Simulation summary

Compound, Space group, Case, Theory, Remark, Result, measured
TiNbO₄, "I4̄m2, no. 119", "neutral Nb vacancy defect (v_Nb), 30-atom supercell, referenced to the pure elements", DFT-PBE, -, formation energy 1.2 eV, -
ordered PtGe₀.₅Si₀.₅, "Pmc2₁, no. 26", "Cu atom occupying a Pt lattice site (Cu_Pt) (next to 4 Ge, 4 Pt and 2 Si), substituted fraction x = 1/16", DFT-PBEsol, -, substitution energy 1.3 eV, -
ordered Ta₀.₂₅Nb₀.₇₅Se₂, "P2/m, no. 10", -, DFT-r2SCAN, -, density of states within about 0.4 eV of the Fermi level 0.611 states/eV per atom, -
CsCl-type potassium chloride, -, "(110) face, 8.1 Å thin film", HSE06@PBE, -, ionization energy 6.5 eV, KCl (Fm-3m): ionisation energy 8.72 eV (photoelectric threshold)
SrCu₂Sb₂, "P4/nmm, no. 129", "Cd atom occupying a Sb lattice site (Cd_Sb) (5-fold site), 12.5% Cd substitution", DFT-PBEsol, -, density of states within about 0.4 eV of the Fermi level 0.292 states/eV per atom, -
ordered CdTe₀.₅Se₀.₅, "P4̄m2, no. 115", -, DFT (LDA), -, volume 30 Å³ per atom, -
Ni₃AgCu₂Sn₂, "Cmmm, no. 65", "neutral Sn-on-Cu antisite (Sn_Cu) (next to 8 Ni and 4 Sn), 32-atom supercell, referenced to the pure elements", DFT-PBE, -, formation energy 1.0 eV, -
ordered W₀.₅Mo₀.₅S₂, -, "neutral W-on-Mo antisite (W_Mo) in a sheet, calculated in a cell of 36 atoms", DFT-HSE06, -, electron affinity 4.0 eV, -
AgP₂VSe₆, "C2, no. 5", "atomically thin sheet, 2 layers thick", PBE+D3(BJ), -, calculated band gap 0.3 eV, -
TaNbAsP, "Imm2, no. 44", "(010) face, 3.4 Å thin film", DFT-PBE, -, density of states within about 0.2 eV of the Fermi level 0.605 states/eV per atom, -
HfSSe, "Cm, no. 8", "atomically thin sheet, 2 layers thick", HSE06@PBE, -, ionization energy 6.2 eV, -
ordered Cs₀.₅Rb₀.₅H, "R3̄m, no. 166", "neutral Rb vacancy defect (v_Rb), 28-atom supercell, referenced to the pure elements", revPBE, doubtful: it includes the strain energy of another functional's geometry, formation energy 2.3 eV, -
ordered Sn₀.₅Ge₂.₅N₄, "R3̄m, no. 166", -, DFT-PBE, -, lattice constant a 5.968 Å; lattice constant c 14.75 Å, -
ordered Hf₀.₅Ti₀.₅Si₂, "P2/c, no. 13", "(001) face, 8.4 Å thin film", DFT-PBE, -, work function 4.1 eV, -
LiBiPb₂O₆, "R3, no. 146", "Ta atom occupying a Pb lattice site (Ta_Pb) (site 2 of 2), substituted fraction x = 1/6", DFT-PBEsol, doubtful, substitution energy -6.7 eV, -
SrBiO₂I, "Cmcm, no. 63", "(100) face, 5.9 Å thin film", DFT-PBEsol, -, electron affinity 3.7 eV, -
ordered W₀.₇₅Mo₀.₂₅Si₂, "Cmmm, no. 65", -, rSCAN, -, density of states within about 0.4 eV of the Fermi level 0.097 states/eV per atom, -
GaS, P-6m2, -, HSE06@PBE, -, calculated smallest direct gap 2.396 eV, "GaS (P63/mmc): smallest direct gap 2.79 eV (powder, diffuse reflectance)"
GeBi₂Te₄, "R3m, no. 160", "atomically thin sheet, 1L nanosheet", LDA+SOC, doubtful: it includes the strain energy of another functional's geometry, formation energy 0.0 eV per atom, -
InGaAlSb₃, "P3m1, no. 156", "Si atom occupying a Sb lattice site (Si_Sb) (next to 1 Al and 3 Ga), substituted fraction x = 1/12", DFT-PBEsol, -, lattice constant a 4.381 Å; lattice constant c 10.84 Å; mean distance from the doped site to its 4 nearest neighbours 2.456 Å; change in volume per atom -2.661 %, -
ordered TiSi₀.₅Ge₁.₅, "C2, no. 5", "(100) face, 8.6 Å thin film", DFT (LDA), -, density of states within about 0.2 eV of the Fermi level 0.531 states/eV per atom, -
CdZnTe2, P3m1, "Bi substituting for Cd (site 1 of 3), 1 in 9", SevenNet-l3i5 (machine-learned potential), -, substitution energy 1.2 eV, -
InGaSSe, R3m, -, PET-OMAD-S+D3(BJ) (machine-learned potential), without LO-TO splitting, highest zone-center phonon 301 cm⁻¹, -
Co₃Cu₃Cd₂N₂, "P4̄m2, no. 115", "Mn atom occupying a Cu lattice site (Mn_Cu) (site 2 of 2), 8.33% Mn substitution", DFT-PBE, -, lattice constant a 3.890 Å; lattice constant c 7.873 Å; mean distance from the doped site to its 2 nearest neighbours 1.912 Å; change in volume per atom 0.114 %, -